YHBrI (space group P6<sub>3</sub>mc), at 1 GPa / HSE06+D3 / unit-cell parameter a: 3.872 Å / c: 14.55 Å / mass per unit volume: 5.216 g/cm3 / average nearest-neighbour interatomic distance: 2.610 Å / d<sub>min</sub>(I–first shell): 3.060 Å / maximum first-shell bond length around iodine: 3.083 Å
HfTa<sub>2</sub>N (space group P4/nmm) / r²SCAN / unit-cell parameter a: 3.291 Å / c: 11.16 Å / mass per unit volume: 15.23 g/cm3 / average nearest-neighbour interatomic distance: 2.310 Å / d<sub>min</sub>(N–first shell): 2.130 Å / maximum first-shell bond length around nitrogen: 2.328 Å
GeAsSe (space group Pnna) / r2SCAN+D3(BJ) / unit-cell parameter a: 5.082 Å / b: 10.18 Å / c: 11.91 Å / mass per unit volume: 4.883 g/cm3 / average nearest-neighbour interatomic distance: 2.391 Å / d<sub>min</sub>(As–first shell): 2.452 Å [expt.: a = 5.062, b = 10.117, c = 11.687 Å (diffraction, on the paper's own axes), density 5.03 g/cm³ (X-ray density, X-ray diffraction)]
tungsten diarsenide (space group C2/m), [010] axis strained uniaxially by +3% / r²SCAN / unit-cell parameter a: 9.038 Å / b: 3.449 Å / c: 7.646 Å / mass per unit volume: 10.69 g/cm3 / average nearest-neighbour interatomic distance: 2.550 Å / d<sub>min</sub>(W–first shell): 2.579 Å [expt.: WAs2 (C2/m): a = 9.079, b = 3.318, c = 7.692 Å (on the paper's own axes)]
ordered Sn<sub>0.0625</sub>Ge<sub>0.75</sub>Si<sub>0.1875</sub> (space group P3m1) / r²SCAN / unit-cell parameter a: 4.009 Å / c: 26.36 Å / mass per unit volume: 4.863 g/cm3 / average nearest-neighbour interatomic distance: 2.440 Å / d<sub>min</sub>(Si–first shell): 2.396 Å / maximum first-shell bond length around silicon: 2.440 Å
ordered Mg<sub>0.5</sub>Zn<sub>0.5</sub>Se (space group R3m), (0001) biaxial strain, ε = -2.4% / r²SCAN / unit-cell parameter a: 4.001 Å / c: 20.49 Å / mass per unit volume: 4.342 g/cm3 / average nearest-neighbour interatomic distance: 2.463 Å / d<sub>min</sub>(Mg–first shell): 2.506 Å / maximum first-shell bond length around magnesium: 2.571 Å
PtSe<sub>2</sub>O<sub>8</sub> (space group C2/m) / HSE06+D3 (remark: doubtful: two programs disagree under rVV10) / unit-cell parameter a: 9.794 Å
Ge3S5Se (space group Cm) / r2SCAN+rVV10 / unit-cell parameter a: 13.33 Å / b: 3.446 Å / c: 8.425 Å / mass per unit volume: 4.136 g/cm3 / average nearest-neighbour interatomic distance: 2.413 Å / ∠(a, c) of the conventional cell: 108.5 degrees
monoclinic silver(I) carbonate, at 10 GPa / r²SCAN / unit-cell parameter a: 2.946 Å / b: 9.416 Å / c: 4.756 Å / mass per unit volume: 6.949 g/cm3 / average nearest-neighbour interatomic distance: 1.594 Å / d<sub>min</sub>(C–first shell): 1.274 Å [expt.: Ag2CO3 (P21/m): a = 4.852, b = 9.549, c = 3.254 Å (295 K, synchrotron X-ray powder diffraction, on the paper's own axes); Ag2CO3 (monoclinic, P21/m) at ambient pressure: density 6.077 g/cm³ (293 K)]
In<sub>4</sub>N<sub>3</sub>P (space group Cm) / r²SCAN / unit-cell parameter a: 13.62 Å / b: 3.695 Å / c: 6.392 Å / mass per unit volume: 6.195 g/cm3 / average nearest-neighbour interatomic distance: 2.221 Å / ∠(a, c) of the conventional cell: 117.4 degrees
NaAuBaSe<sub>2</sub> (space group P2/c) / r²SCAN / unit-cell parameter a: 7.402 Å / b: 5.069 Å / c: 8.258 Å / mass per unit volume: 5.697 g/cm3 / average nearest-neighbour interatomic distance: 2.710 Å / ∠(a, c) of the conventional cell: 104.2 degrees
AlPS4 (space group I-4) / r²SCAN / unit-cell parameter a: 5.591 Å / c: 8.709 Å / mass per unit volume: 2.271 g/cm3 / average nearest-neighbour interatomic distance: 2.086 Å
LaLu<sub>3</sub>N<sub>2</sub>Se<sub>2</sub>F<sub>2</sub> (space group Cm) / r²SCAN / unit-cell parameter a: 13.26 Å / b: 3.805 Å / c: 9.553 Å / mass per unit volume: 7.801 g/cm3 / average nearest-neighbour interatomic distance: 2.375 Å / ∠(a, c) of the conventional cell: 128.4 degrees
SrRuFeGe2 (space group F222, no. 22) / r²SCAN / unit-cell parameter a: 5.747 Å / b: 5.751 Å / c: 11.34 Å / mass per unit volume: 6.909 g/cm3 / average nearest-neighbour interatomic distance: 2.608 Å / average distance between Ru and its 4 nearest neighbours: 2.454 Å
SrPbTeO<sub>6</sub> (space group P312) / r²SCAN / unit-cell parameter a: 5.460 Å / c: 5.318 Å / mass per unit volume: 6.269 g/cm3 / average nearest-neighbour interatomic distance: 2.034 Å / d<sub>min</sub>(Sr–first shell): 2.554 Å / maximum first-shell bond length around strontium: 2.554 Å
ordered Cd<sub>0.5</sub>Mg<sub>0.5</sub>S<sub>0.5</sub>Se<sub>0.5</sub> (space group R3m), (0001) biaxial strain, ε = +0.75% / r²SCAN / unit-cell parameter a: 4.207 Å / c: 40.64 Å / mass per unit volume: 3.963 g/cm3 / average nearest-neighbour interatomic distance: 2.522 Å / d<sub>min</sub>(Cd–first shell): 2.562 Å / maximum first-shell bond length around cadmium: 2.651 Å
Pd<sub>3</sub>In (space group Pm-3m), (111) biaxial strain, ε = -1.5% / r²SCAN / unit-cell parameter a: 3.977 Å / mass per unit volume: 11.46 g/cm3 / average nearest-neighbour interatomic distance: 2.785 Å / d<sub>min</sub>(In–first shell): 2.785 Å / maximum first-shell bond length around indium: 2.839 Å / out-of-plane strain normal to (111): 1.364 %
CsNa2Bi (space group Pmmn), -0.5% uniaxial strain along [010] / HSE / unit-cell parameter a: 5.513 Å / b: 7.615 Å / c: 7.882 Å / mass per unit volume: 3.893 g/cm3 / average nearest-neighbour interatomic distance: 3.448 Å / d<sub>min</sub>(Na–first shell): 3.231 Å
ordered Sn<sub>0.5</sub>Ge<sub>0.5</sub>O<sub>2</sub> (space group I-4m2), (001) biaxial strain, ε = +2% / r²SCAN / unit-cell parameter a: 3.941 Å / c: 9.494 Å / mass per unit volume: 5.751 g/cm3 / average nearest-neighbour interatomic distance: 1.929 Å / d<sub>min</sub>(O–first shell): 1.848 Å / maximum first-shell bond length around oxygen: 2.064 Å
ordered GeS<sub>0.2</sub>Se<sub>0.6</sub>Te<sub>0.2</sub> (space group R3m), at 6 GPa / r²SCAN / unit-cell parameter a: 3.873 Å / c: 48.60 Å / mass per unit volume: 5.993 g/cm3 / average nearest-neighbour interatomic distance: 2.631 Å / d<sub>min</sub>(Se–first shell): 2.621 Å / maximum first-shell bond length around selenium: 2.903 Å
ordered LaTa<sub>0.5</sub>Nb<sub>1.5</sub>Ir<sub>2</sub> (space group C222) / r²SCAN / unit-cell parameter a: 6.342 Å / b: 10.59 Å / c: 6.332 Å / mass per unit volume: 11.76 g/cm3 / average nearest-neighbour interatomic distance: 2.754 Å
beta-bismuth tetratitanate, (001) biaxial strain, ε = +1% / HSE / unit-cell parameter a: 14.86 Å / b: 3.798 Å / c: 10.17 Å / mass per unit volume: 6.258 g/cm3 / average nearest-neighbour interatomic distance: 1.937 Å / d<sub>min</sub>(Bi–first shell): 2.122 Å [expt.: unstrained Bi2Ti4O11 (C2/c): density 6.1 g/cm³ (single crystal, pycnometric)]
Sn3Se4Te2 (space group P3m1), at 2 GPa / r2SCAN+D3(BJ) / unit-cell parameter a: 3.886 Å / c: 18.33 Å / mass per unit volume: 6.420 g/cm3 / average nearest-neighbour interatomic distance: 2.761 Å / d<sub>min</sub>(Sn–first shell): 2.720 Å / maximum first-shell bond length around tin: 2.884 Å
MgZnO2 (space group P-6m2), at 1.5 GPa / GGA-PBEsol / unit-cell parameter a: 3.464 Å / c: 4.266 Å / mass per unit volume: 4.559 g/cm3 / average nearest-neighbour interatomic distance: 2.000 Å / d<sub>min</sub>(O–first shell): 2.000 Å / maximum first-shell bond length around oxygen: 2.133 Å
aluminium monosulfide (space group P6<sub>3</sub>/mmc), at 3 GPa / HSE06+D3 / unit-cell parameter a: 3.499 Å / c: 15.25 Å / mass per unit volume: 2.425 g/cm3 / average nearest-neighbour interatomic distance: 2.280 Å / d<sub>min</sub>(S–first shell): 2.280 Å / maximum first-shell bond length around sulfur: 2.280 Å
Nb2C (space group P-3m1), -3.6% uniaxial strain along [0001] / r²SCAN / unit-cell parameter a: 3.159 Å / c: 4.803 Å / mass per unit volume: 7.912 g/cm3 / average nearest-neighbour interatomic distance: 2.190 Å / d<sub>min</sub>(C–first shell): 2.190 Å / maximum first-shell bond length around carbon: 2.190 Å [expt.: unstrained Nb2C (Mo2C type, P-3m1): a = 3.122, c = 4.964 Å, density 7.85 g/cm³ (x-ray)]
CaAgSn (space group C2) / r²SCAN / unit-cell parameter a: 8.743 Å / b: 8.357 Å / c: 4.832 Å / mass per unit volume: 6.020 g/cm3 / average nearest-neighbour interatomic distance: 2.958 Å / average distance between Ca and its 12 nearest neighbours: 3.345 Å
AlB<sub>4</sub>N<sub>5</sub> (space group R3m) / r²SCAN / unit-cell parameter a: 2.672 Å / c: 32.86 Å / mass per unit volume: 3.440 g/cm3 / average nearest-neighbour interatomic distance: 1.569 Å / d<sub>min</sub>(Al–first shell): 1.738 Å / maximum first-shell bond length around aluminum: 1.882 Å
ordered LiZnAs<sub>0.5</sub>P<sub>0.5</sub> (space group Cm), [100] axis strained uniaxially by -1.2% / r²SCAN / unit-cell parameter a: 14.80 Å / b: 4.074 Å / c: 7.027 Å / mass per unit volume: 4.431 g/cm3 / average nearest-neighbour interatomic distance: 2.488 Å / d<sub>min</sub>(Zn–first shell): 2.410 Å
ordered ZnS<sub>0.25</sub>Se<sub>0.25</sub>Te<sub>0.5</sub> (space group R3m) / GGA-PBEsol / unit-cell parameter a: 4.095 Å / c: 40.09 Å / mass per unit volume: 5.373 g/cm3 / average nearest-neighbour interatomic distance: 2.456 Å
Cd<sub>2</sub>HgS<sub>2</sub>Se (space group Cm) / HSE / unit-cell parameter a: 4.233 Å / b: 5.976 Å / c: 7.328 Å / mass per unit volume: 5.879 g/cm3 / average nearest-neighbour interatomic distance: 2.568 Å / average distance between Se and its 4 nearest neighbours: 2.654 Å
B1 potassium fluoride, (111) biaxial strain, ε = +1.6% / HSE / unit-cell parameter a: 5.409 Å / mass per unit volume: 2.440 g/cm3 / average nearest-neighbour interatomic distance: 2.705 Å / d<sub>min</sub>(F–first shell): 2.705 Å / maximum first-shell bond length around fluorine: 2.705 Å / out-of-plane strain normal to (111): -1.466 % [expt.: unstrained KF (Fm-3m): a = 5.34 Å (298 K, x-ray diffraction), density 2.5 g/cm³ (given as relative density)]